Simulation summary

Calculations on TiO2 [Fmm2, no. 42] with HSE06 yield a computed smallest direct gap of 3.98 eV. Experiment gives TiO2 (anatase, I41/amd) a smallest direct gap of 3.98 eV (experiment quoted from earlier work).
Calculations on ordered ZnTe0.2S0.8 [I-4, no. 82] with r2SCAN yield a ρ of 4.58 g cm⁻³, an energy relative to competing phases of 31 meV/atom and a cohesive energy E_c of 3.00 eV atom⁻¹.
With r2SCAN, we obtain for Ba4Hf2Nb4O13 [I4/mmm] a B_0 of 162 GPa.
With PBEsol, we obtain for Fe7Rh2Ga [P4/mmm, no. 123] a magnetic moment of 1.77 Bohr magnetons per atom.
With HSE06, we obtain for Cr2Te4O11 [P21] a computed bandgap of 3.75 eV.
Calculations on a H interstitial defect in Ni4Ga3Ge4 [R-3m, no. 166] with r2SCAN yield a change in total magnetic moment of the cell on adding one H atom of 0.00 μB.
Calculations on the (0001) facet of CaSc2Se4 [R-3m, no. 166] with r2SCAN+rVV10 yield an ionization energy of 6.95 eV.
Calculations on AuSbO4 [P2/m, no. 10] with HSE06 yield a computed bandgap of 2.98 eV.